Simulation summary

Compound; Space group; Case; Functional; Calculated Eg [eV]; experiment
Al₂GaCuSc₃Ge₂; Amm2; -; PBEsol; 0.00; -
LuAuTe2; R-3m; on the lattice of ScAuTe2; r2SCAN0; 2.06; -
VCsBr₆; C2/m; -; PBEsol+DMFT; 0.00; -
zincblende CdS; -; -; PBEsol; 1.01; band gap 2.42 eV (sphalerite, 298 K)
B3 AlAs; -; +1% isotropic strain within the (111) plane; r2SCAN; 1.75; unstrained AlAs (F-43m): band gap 2.16 eV (298 K)
ordered LiTlS₀.₅TeSe₀.₅; C2; -; HSE06; 1.52; -
ZnBa₃O₄; Cmmm; -; HSE06; 2.49; -
rock-salt NaBr; Fm-3m; -; TPSSh; 5.24; band gap 7.5 eV (NaCl structure)
Pd₂Pt; Cmcm; -4.5% uniaxial deformation along [001]; r2SCAN; 0.00; -
ordered In₂Si₁.₅Ge₀.₅O₇; P1; -; DD-r2SCANH; 6.07; -
InLaGe; C2/m; -; r2SCAN; 0.00; -
ordered Rb₁.₅K₀.₅Te; P-4m2; -; HSE06; 2.67; -
K₃BP₂; C2/c; -; HISS; 2.64; -
Au₆Mg₃Ca₂Li; Cmmm; -; HSE06; 0.00; -
27R-SiC; -; +0.8% isotropic strain within the (0001) plane; HSEsol; 2.83; unstrained SiC (4H polytype, P63mc): band gap 3.26 eV
AlZnAgSc; F-43m; -; HSE06; 0.00; -
AlHfBi; P4/nmm; -; HSE06; 0.00; -
PbRhTiLi; F-43m; -; HSE06; 1.44; -
Mn2Pb; P63/mmc; -; r2SCAN; 0.00; -
Fe₂Pr; Fd-3m; -; r2SCAN; 0.00; -
stibnite-type Bi₂S₃; -; -; LDA; 1.24; band gap 1.3 eV (orthorhombic)
vacancy-ordered double perovskite Rb2PdBr6; Fm-3m; -; r2SCAN; 0.70; -
PbCdSn2Te4; P2/m; -2.4% uniaxial strain along [001]; HSE06; 0.00; -
GaAl₃As₃Bi; Pmm2; -; PBEsol+D3(BJ); 0.38; -